- Pb2S3Sn (#59), (010) face, d_slab = 12.4 Å: PBEsol calculated direct band gap 0.655 eV
- Ge2MgO6Sn (#146), sheet, 2L: r²SCAN+SOC calculated direct band gap 3.746 eV
- lutetium oxide (#167), (0001) face, d_slab = 9.8 Å: HSE06 calculated direct band gap 3.356 eV; vs lab value: bulk Lu2O3 (Ia-3): band gap = 5.5 eV
- BaCuSb (P63/mmc), (11-20) surface, 6.8 Å film: HSE06 calculated direct band gap 1.044 eV
- SrCF (C2/m), (010) surface, 10.2 Å film: HSE06 calculated direct band gap 4.533 eV
- Ga2InP3 (#5), (100) face, d_slab = 11.8 Å: HISS+SOC calculated direct band gap 2.184 eV
- Ga3N2P (#44), (100) face, d_slab = 5.1 Å: HSE06 calculated direct band gap 2.372 eV
- Ba4SbBr5 (C2/m), (110) surface, 9.5 Å film: HSE12 calculated direct band gap 2.523 eV
- MgO6Ti3 (#148), (11-20) face, d_slab = 7.7 Å: r2SCAN calculated direct band gap 0.338 eV
- Hf2NiPtSi2 (#160), (11-20) face, d_slab = 10.4 Å: r2SCAN (remark: doubtful: the gap is so narrow that the bands may be crossed or inverted) calculated direct band gap 0.175 eV
- O6PbRa2Te (#225), (110) face, d_slab = 9.2 Å: HSE06 calculated direct band gap 1.981 eV
- ordered Zr0.5Ti0.5O2 (#109), (110) face, d_slab = 9.4 Å: HSEsol calculated direct band gap 4.658 eV; vs lab value: bulk Zr0.5Ti0.5O2 (alloy, Pbcn): band gap = 3.65 eV (diffuse reflectance at room temperature)
- Cs2PdTeO6 (P-3m1), (11-20) surface, 9.6 Å film: HSE06 calculated direct band gap 3.432 eV
- Cd2S2TeZn (#44), (100) face, d_slab = 6.2 Å: vdW-DF-cx (remark: doubtful: the cells may differ in a second way, such as a distortion that only some of them made, so their differences needn't come from the stated change) calculated direct band gap 1.659 eV
- ordered In0.5Al0.5Se (#9), (010) face, d_slab = 4.3 Å: PBEsol calculated direct band gap 1.613 eV
- alpha-Li2IrO3 (C2/m), (010) surface, 8.4 Å film: HISS+SOC calculated direct band gap 1.526 eV; vs lab value: bulk Li2IrO3 (C2/m): band gap = 0.34 eV (optical conductivity onset)
- Ag3AuSe2 (#155), (10-10) face, d_slab = 8.4 Å: HSE06 calculated direct band gap 1.223 eV; vs lab value: bulk Ag3AuSe2 (I4132): band gap = 0.9 eV (powder, diffuse reflectance)
- AlGa5N3Sb3 (#8): HSE06 calculated direct band gap 0.779 eV
- KNa2P (#225), (110) face, d_slab = 10.1 Å: r2SCAN calculated direct band gap 0.560 eV
- CsPdRbSe2 (#44), (100) face, d_slab = 7.6 Å: HISS calculated direct band gap 1.472 eV
- Bi2Li4Sr (#166), (11-20) face, d_slab = 4.8 Å: r2SCAN calculated direct band gap 0.995 eV
- Ba2N3P (#2), (001) face, d_slab = 12.5 Å: HISS+SOC calculated direct band gap 3.282 eV
- MgHgS2 (Cm): HSE06 calculated direct band gap 2.043 eV
- perovskite calcium metaplumbate, (100) face, d_slab = 11.8 Å: LDA calculated direct band gap 0.615 eV